DFT results

Within PET-OMAD-S (machine-learned potential), Mo$_{2}$NbTa (P4/mmm) is found to have a volume of 16 Å³/atom.
In$_{3}$Pt$_{2}$ (P$\bar{3}$m1) was studied in PET-OMAD-S (machine-learned potential), where its volume equals 20 Å³/atom.
VHf$_{2}$N$_{3}$ (P$\bar{3}$m1) was studied in WC (remark: doubtful), where its density of states within about 0.2 eV of the Fermi level equals 0.483 states/eV per atom.
Experiment gives InLa3N (Pm-3m) a = 5.129 Å (powder X-ray diffraction) and a density of 6.821 g/cm³ (cubic, calculated from X-ray lattice parameter). Within PBEsol, inverse perovskite InLa$_{3}$N is found to have a lattice constant a of 5.064 Å, a density of 6.975 g/cm³, a mean distance to the nearest neighbour of 2.742 Å and a mean distance from In to its 12 nearest neighbours of 3.581 Å.
Experimentally, unstrained CaSe (NaCl type, Fm-3m) has a band gap of 3.85 eV (single crystal, 2 K, indirect, X conduction band to Gamma valence band). rock-salt CaSe (Fm-3m) (+2.4% biaxial strain in the (001) plane) was studied in GW (G0W0 from PBE), where its calculated band gap equals 3.7 eV.
AlRu$_{4}$Si$_{3}$ (Im$\bar{3}$m) was studied in optB88-vdW (remark: doubtful: it includes the strain energy of another functional's geometry), where its formation energy equals -0.5 eV/atom.
Measurements on SiC (F-43m) at ambient pressure find a volume of 10.35 Å³/atom (diffraction). Within PET-OMat-S (machine-learned potential), 3C-SiC (at p = 3 GPa) is found to have a volume of 10 Å³/atom.
In experiments on unstrained Ni2Ga3 (P-3m1), the volume is 13.89 Å³/atom (diffraction). Ni2Ga3 (P-3m1) (-1% biaxial strain in the (0001) plane) was studied in PBEsol, where its volume equals 13 Å³/atom.
NbMoN2 (P63/mmc) was studied in PBEsol, where its formation energy equals -0.9 eV/atom.
In the lab, CaS (Fm-3m) shows a band gap of 4.43 eV (roughly, an indirect gap between Γ and X, at an unstated temperature). B1 CaS was studied in HSE06@PBE, where its calculated band gap equals 3.5 eV.
Within PBEsol, TlH$_{3}$ (Pm$\bar{3}$m) is found to have a density of states within about 0.4 eV of the Fermi level of 0.139 states/eV per atom.
TaWCo6 (P-6m2) was studied in PBEsol, where its bulk modulus equals 295 GPa.
Within PBEsol, hafnon (HfSiO$_{4}$) (at p = 3 GPa) is found to have a bulk modulus of 245 GPa.
As measured, unstrained ZnSe (F-43m) has a volume of 22.55 Å³/atom (diffraction). zinc-blende ZnSe (F-43m) (-0.75% biaxial strain in the (001) plane) was studied in r2SCAN+D3(BJ), where its volume equals 22 Å³/atom.
Within PBEsol, LiPtGa2 (Fm-3m) is found to have an elastic constant C44 of 71.96 GPa and a Poisson's ratio (Hill average) of 0.359.
CoAgAl2 (Fm-3m) was studied in PBEsol, where its density of states within about 0.2 eV of the Fermi level equals 0.559 states/eV per atom, its mean Fermi velocity equals 5.363 10⁵ m/s, its shear modulus (Hill average) equals 46.48 GPa, its Young's modulus (Hill average) equals 126.2 GPa, its elastic constant C11 equals 174.8 GPa and its elastic constant C12 equals 135.0 GPa.
When ScNaO2 (R-3m) is measured, the volume is 11.77 Å³/atom (diffraction). O3-ScNaO$_{2}$ (R$\bar{3}$m) was studied in PET-OMat-S (machine-learned potential), where its volume equals 12 Å³/atom.
rutile SnO$_{2}$ (-1.6% (001) biaxial strain) was studied in rigid-ion Morse (force field), where its energy relative to the unstrained cell equals 7.989 meV/atom and its mean in-plane stress, positive in tension equals -6.850 GPa.
AlB$_{2}$N$_{2}$P (I$\bar{4}$m2) (-1.2% (001) biaxial strain) was studied in PBE, where its hole mass (harmonic mean over directions) equals 0.379 m_e, its energy relative to the unstrained cell equals 3.677 meV/atom and its mean in-plane stress, positive in tension equals -5.049 GPa.
Li8PtO6 (R-3) was studied in LDA, where its calculated band gap equals 2.2 eV.
Within PBEsol, HfSiC$_{2}$ (R3m) (-0.5% (0001) biaxial strain) is found to have a volume of 13 Å³/atom.
Within r2SCAN, Cu2AgSn (P-6m2) is found to have a volume of 18 Å³/atom.
Within optB88-vdW, CaAl2Si2-type Cd$_{2}$BaAs$_{2}$ (P$\bar{3}$m1) is found to have a volume of 29 Å³/atom.
When Pd (Fm-3m) is measured, the plasma energy is 5.46 eV (Drude fit by eye to infrared optical constants). Within LDA, Pd is found to have a density of states within about 0.2 eV of the Fermi level of 2.131 states/eV per atom, a mean Fermi velocity of 3.011 10⁵ m/s, a Drude plasma energy (mean over directions) of 7.510 eV and a resistivity times mean free path, ρλ (mean over directions) of 4.047 10⁻¹⁶ Ω m².
In experiments on In0.5Al0.5P (zincblende random alloy, F-43m), the smallest direct gap is 2.6 eV (film, low-temperature optical absorption). AlInP$_{2}$ (P3m1) (-1.6% (0001) biaxial strain) was studied in GW (G0W0 from PBE), where its calculated smallest direct gap equals 2.333 eV.
Measurements on NaBr (Fm-3m) find a bulk modulus of 19.9 GPa (rocksalt, 293 K). Within PBEsol, rock-salt NaBr (Fm-3m) is found to have a bulk modulus of 22 GPa.
zinc-blende AlAs (F-43m) (+1% uniaxial strain along [001], other dimensions held) was studied in PBEsol, where its mean distance to the nearest neighbour equals 2.467 Å, its shortest distance from Al to its first shell of neighbours equals 2.467 Å and its longest distance from Al to its first shell of neighbours equals 2.467 Å.
Within PBEsol, fcc Ba is found to have an electron-phonon coupling constant λ of 0.395 and an electrons' mean free path at 300 K of 4.781 nm.
Experiment gives TiO (phase not stated) a Debye temperature of 436 K (calorimetric, from heat capacity near 40 K, apparently counted per formula unit rather than per atom). Within PET-OMAD-S (machine-learned potential), TiO (P63/mmc) is found to have an elastic constant C44 of 191.9 GPa, a Poisson's ratio (Hill average) of 0.200, a longitudinal speed of sound in a polycrystal of 9.076 km/s, a transverse speed of sound in a polycrystal of 5.556 km/s and an elastic Debye temperature of 868.2 K.
Within r2SCAN, L10 PdPt (P4/mmm) (remark: doubtful) is found to have an energy of mixing from Pd and Pt in the Fm-3m structure of -37.21 meV/atom.
When CdSe (P63mc) is measured, the volume is 28.05 Å³/atom (diffraction). wurtzite CdSe was studied in SCAN, where its volume equals 29 Å³/atom.
As measured, Ca3NSb (Pm-3m) has a volume of 22.87 Å³/atom (diffraction). antiperovskite Ca$_{3}$NSb was studied in PET-OMAD-S (machine-learned potential), where its volume equals 22 Å³/atom.